Simulation summary

In experiments on unstrained HgSe (F-43m), the band gap is 0.0 eV (zero-gap material).
Task: estimate the r²SCANh result for zinc-blende HgSe (F-43m) (+2.4% biaxial strain parallel to (111), zero out-of-plane strain).
Answer: calculated direct band gap 0.234 eV

In the lab, PtFe (P4/mmm) shows a saturation moment per atom of 1.7 μB (magnetization).
Task: estimate the PBE result for PtFe (Pm-3m) (remark: not the ground state).
Answer: net spin moment 1.8 μ_B/atom

Task: estimate the PBE result for Ba2LaTaO6 (Fm-3m).
Answer: mean atomic volume 17 Å³/atom

Q: What does PBE give for CrB-type YSi (Cmcm) (under biaxial strain of +2.4% in the (100) plane)?
A: The mean atomic volume is 22 Å³/atom.

Q: What does PET-MAD-S 1.6 (machine-learned potential) give for alpha-NaS (P-62m) (+1% uniaxial strain along [11-20])?
A: The strain energy is 0.311 meV/atom and the longitudinal stress in uniaxial tension (+) or compression (−) is 0.452 GPa.

Q: What does PBEsol give for FeZnSSe (Cm) (lattice parameters set to MnZnSSe values)?
A: The calculated electronic band gap is 0.0 eV.

Experimentally, unstrained MnFeGe (MnGeNi type, hexagonal, P63/mmc) has a = 4.104, c = 5.223 Å.
Q: What does PBEsol give for MnFeGe (P63/mmc) (under biaxial strain of -0.5% in the (0001) plane)?
A: The length of lattice vector a is 4.022 Å, the c lattice constant is 4.964 Å, the ρ_calc is 8.757 g/cc, the average nearest-neighbor distance is 2.376 Å, the minimum first-shell coordination distance d_min of Fe is 2.322 Å and the largest Fe–ligand distance in the first coordination shell is 2.633 Å.

Q: What does r2SCAN give for HfTi3O8 (P2) (under biaxial strain of +2% in the (001) plane) (remark: doubtful)?
A: The m_e* is 3.35 m_e.

Task: estimate the PET-MAD-S 1.6 (machine-learned potential) result for wurtzite ZnS (P63mc) (+0.75% biaxial strain in the (10-10) plane).
Answer: strain energy 0.995 meV/atom and ⟨σ_∥⟩ (tension positive) 1.037 GPa

Experiment gives unstrained MnPS3 (C2/m) an ordered moment of 4.43 μB (for Mn, by neutron diffraction).
Task: estimate the LDA result for MnPS3 (C2/m) (under uniaxial strain of +2.25% in the [010] direction, other dimensions fixed).
Answer: maximum site-projected spin moment 4.355 μ_B

Experimentally, unstrained ScPb2NbO6 (alloy, Pm-3m) has a band gap of 3.2 eV (optical absorption edge).
Task: estimate the PBEsol result for ScPb2NbO6 (Amm2) (-1.5% biaxial strain parallel to (001), zero out-of-plane strain).
Answer: calculated direct band gap 2.597 eV

In the lab, unstrained LaAlO3 (rhombohedral perovskite, R-3c) shows a density of 6.51 g/cm³.
Task: estimate the PBE result for LaAlO3 (I4/mcm) ([001] axis strained uniaxially by +1%).
Answer: length of lattice vector a 5.367 Å, c lattice constant 7.739 Å, ρ_calc 6.374 g/cc, average nearest-neighbor distance 2.043 Å, minimum first-shell coordination distance d_min of La 2.537 Å and largest La–ligand distance in the first coordination shell 2.895 Å

Q: What does PET-OMat-S (machine-learned potential) give for Co6ZrVGe5 (P-6m2)?
A: The bulk elastic modulus is 176 GPa.

Task: estimate the PBE result for ZnCd3O4 (P-43m) (-0.5% biaxial strain in the (001) plane).
Answer: strain energy 0.143 meV/atom and ⟨σ_∥⟩ (tension positive) -0.275 GPa

Task: estimate the GW (G0W0 from PBE) result for ZrSnSe4 (P-3m1).
Answer: calculated electronic band gap 0.9 eV

Task: estimate the optB88-vdW result for PbSiP2 (R3m) (under biaxial strain of +1.6% in the (0001) plane).
Answer: strain energy 4.839 meV/atom and ⟨σ_∥⟩ (tension positive) 1.716 GPa